chalcopyrite CuInTe2 | HSE06 | calculated maximum bandgap in the neighbourhood of the Fermi energy 0.982 eV | calculated E_gap (HOMO-LUMO) 0.982 eV [expt.: band gap 0.95 eV]
Mg-W-Rh compound Mg2WRh3 (space group P4/mmm), Zn at the Mg position, 1/8 substitution | HSE06 | near-Fermi-level density of states (DOS, window half-width ≈ 0.4 eV) 0.444 states/eV per atom
Y2NbVO8 (yttrium niobium vanadium oxide) (space group I-4m2) | r²SCAN | E_form -3.4 eV atom⁻¹
Ir-Co compound Ir2Co (space group C2/m), (100) surface plane, 4.7 Å slab | SOGGA | calculated electronic band gap 0.0 eV
Mg-Sc-Zr compound MgScZr (space group P4/nmm), (001) surface plane, 13.4 Å slab | HISS | calculated electronic band gap 0.0 eV
Ca2AsI (space group R-3m), (11-20) surface plane, 6.5 Å slab | PBEsol | surface formation energy 0.8 J m-2
Ca3SnSe4 (calcium tin selenide) (space group P4/mmm) | PBEsol | atomic volume 26 Å³ per atom
Pb4At7I (space group Cm) | rVV10 | atomic volume 45 Å³ per atom
HfTaC2 (hafnium tantalum carbide) (space group P4/nmm), (100) surface plane, 9.6 Å slab | HSE06 | near-Fermi-level density of states (DOS, window half-width ≈ 0.2 eV) 0.298 states/eV per atom
ZnCd3Hg2S6 (zinc cadmium mercury sulfide) (space group P1) | PBEsol | average electron effective mass 0.08 mₑ
InGaAl2P4 (space group P2221), Zn substituting for Ga, 1 in 4 | HSE06 (remark: doubtful) | total spin moment per cell 1 Bohr magnetons
La3Au2As4, (010) film, about 8 Å thick (on the ordered crystal's own axes) | HSE06 (remark: doubtful: this k-mesh is coarse for a metal) | E_vac − EF 4.0 eV